Calculated properties

Task: estimate the DFT-PBE result for the (010) surface of TiVO4 (Cmmm) (t_film = 9.9 Å).
Answer: ⟨dNN⟩ 1.892 Å, height difference between the highest and lowest nuclei in the film 8.954 Å and smallest interatomic separation 1.796 Å

Q: What does DFT (r2SCAN) give for the (110) surface of Na2CdSi (F-43m) (t_film = 9.9 Å)?
A: The vacuum work function is 2.6 eV.

Task: estimate the HSEsol result for neutral F in an interstitial position in LiLa4CuO8 (Cmmm) (28-atom host supercell) (remark: doubtful: the step to a band edge, which was taken from another method's bands, may not hold here).
Answer: calculated ε(lowest unoccupied) − ε(highest occupied) 0.000 eV

Q: What does PET-OMat-S (machine-learned potential) give for AgCu4Al5 (Cm) (remark: without LO-TO splitting)?
A: The top zone-centre optical mode is 365 cm⁻¹.

Q: What does PBE+D3(BJ) give for a 2D form of InGaSeTe (R3m) (thickness 1 layer)?
A: The cleavage energy is 0.3 J/m2.

Task: estimate the PW91 result for the (110) surface of zinc blende GaSb (F-43m) (t_film = 8.8 Å) (remark: doubtful: it includes the strain energy of another functional's geometry).
Answer: specific surface energy 0.5 J/m2

Q: What does DFT-PBEsol give for Sc3BIn (R-3m) (remark: doubtful)?
A: The mean density of states in a window of roughly ±0.4 eV centred on EF is 0.829 states/eV per atom.

Task: estimate the DFT (r2SCAN) result for a neutral vacancy on the Al sublattice in B20 AlPt (P213) (32-atom host supercell) (remark: doubtful).
Answer: mean density of states in a window of roughly ±0.4 eV centred on EF 0.316 states/eV per atom

Task: estimate the DFT-PBEsol result for the (001) surface of Na4ZnCdS4 (I222) (t_film = 10.9 Å).
Answer: calculated band gap 2.2 eV

Q: What does DFT-PBE give for the (001) surface of RhO2 (P42/mnm) (t_film = 4.6 Å)?
A: The mean density of states in a window of roughly ±0.2 eV centred on EF is 1.060 states/eV per atom.

Q: What does DFT (LDA) give for the (001) surface of rock salt TiN (t_film = 8.5 Å)?
A: The calculated band gap is 0.0 eV.
Experimentally, bulk TiN (rock-salt (B1), Fm-3m) has a band gap of 0 eV (a metal, no gap).

Q: What does DFT-PBEsol give for InGa3PBi3 (R3m)?
A: The mean density of states in a window of roughly ±0.4 eV centred on EF is 0.164 states/eV per atom.

Task: estimate the PET-OMat-S+D3(BJ) (machine-learned potential) result for Rb2Au2ICl5 (P1).
Answer: speed of sound (shear waves, polycrystal) 1.057 km/s and θD^el 112.3 K

Task: estimate the DFT-PBE result for a substitutional In impurity at the Cd site in CdZnSe2 (R3m) (sublattice concentration 1/7).
Answer: substitutional energy 0.8 eV

Task: estimate the MACE-MPA-0+D3(BJ) (machine-learned potential) result for Sb2SSeI2 (Pmc21) (remark: without LO-TO splitting).
Answer: top zone-centre optical mode 285 cm⁻¹

Task: estimate the DFT-PBE result for the (100) surface of alpha-PbO2-type GeO2 (Pbcn) (8.8 Å film).
Answer: ⟨dNN⟩ 1.850 Å, height difference between the highest and lowest nuclei in the film 8.592 Å and smallest interatomic separation 1.784 Å

Q: What does hybrid DFT (HSE06) give for a substitutional Co impurity at the Cr site in NaLiCr2F8 (Immm) (sublattice concentration 1/6) (remark: doubtful)?
A: The calculated maximum gap around the Fermi energy is 1.884 eV.

Q: What does DFT-PBE give for a substitutional C impurity at the P site (site 1 of 4) in Al5P4As (R3m) (sublattice concentration 1/12)?
A: The unit-cell parameter a is 3.878 Å, the c-axis lattice parameter is 47.60 Å, the mean dopant–neighbour distance over the 4 closest atoms is 2.017 Å and the per-atom volume change ΔV/V0 is -3.541 %.

Task: estimate the DFT (r2SCAN) result for the (010) surface of InGa5P6 (Cm) (5.8 Å film).
Answer: IP 5.6 eV

Task: estimate the SevenNet-0 (machine-learned potential) result for Ag4B3C (P-6m2).
Answer: volume per atom 13 Å³/atom

Task: estimate the MACE-MPA-0+D3(BJ) (machine-learned potential) result for MgZnTe2 (R3m).
Answer: volume per atom 31 Å³/atom

Task: estimate the PBE0@PBE result for CdCl2 (R-3m).
Answer: calculated band gap 5.5 eV
As measured, it has a band gap of 6.4 eV (single crystal, near-normal-incidence reflectance).

Task: estimate the DFT-PBEsol result for the (001) surface of BaSn (Cmcm) (t_film = 9.4 Å) (remark: doubtful: it includes the strain energy of another functional's geometry).
Answer: specific surface energy 0.6 J/m2

Task: estimate the PET-OMat-S (machine-learned potential) result for Nb2VSi6 (C222).
Answer: ΔHf -0.5 eV atom⁻¹

Task: estimate the DFT-PBE result for Cs2FI (R-3m).
Answer: calculated lowest direct bandgap 3.580 eV

Task: estimate the WC result for 3R-CaSi2 (remark: doubtful: it includes the strain energy of another functional's geometry).
Answer: ΔHf -0.4 eV atom⁻¹
In experiments on CaSi2 (C12, R-3m), the formation enthalpy is -151 kJ/mol (298 K).

Q: What does PBEsol+D3 give for a neutral vacancy on the Cd sublattice (site 3 of 3) in Cd3Zn5S4Se4 (P1) (32-atom host supercell)?
A: The calculated maximum gap around the Fermi energy is 1.201 eV and the calculated ε(lowest unoccupied) − ε(highest occupied) is 0.000 eV.

Q: What does HSE06@PBE give for diaspore (HAlO2) (Pnma)?
A: The calculated band gap is 7.8 eV.

Q: What does r2SCAN+D3(BJ) give for a neutral native F interstitial in cubic SrF2 (Fm-3m) (24-atom host supercell)?
A: The M_tot per cell is 1 μB and the maximum atom-resolved spin moment is 0.351 μB.

Task: estimate the PBE+U result for the (110) surface of rutile TiO2 (P42/mnm) (9.7 Å film) (remark: doubtful: it includes the strain energy of another functional's geometry).
Answer: specific surface energy 0.9 J/m2
In experiments on TiO2 (rutile, P42/mnm), the mean surface energy is 2.2 J/m² (surface enthalpy).

Q: What does PBE+D3(BJ) give for HfTiBrCl7 (P1)?
A: The ΔHf is -1.8 eV atom⁻¹.

Q: What does DFT-PBEsol give for a substitutional Hf impurity at the Sc site in ScNi2 (Fd-3m) (sublattice concentration 1/8)?
A: The unit-cell parameter a is 6.812 Å, the mean dopant–neighbour distance over the 16 closest atoms is 2.850 Å and the per-atom volume change ΔV/V0 is 0.053 %.